Calculated properties

Calculations on hexagonal yttrium indium oxide (space group P6$_3$cm) with HSEsol yield a theoretical maximum bandgap in the neighbourhood of the Fermi energy of 3.607 eV and a theoretical electronic gap between occupied and empty levels of 3.607 eV. Experimentally, it has a band gap of 3.8 eV (powder, diffuse reflectance edge).
Calculations on monoclinic SrAuBiSe$_3$ (space group P2$_1$/m) with DFT-PBEsol yield a formation energy per atom of -0.80 eV atom⁻¹.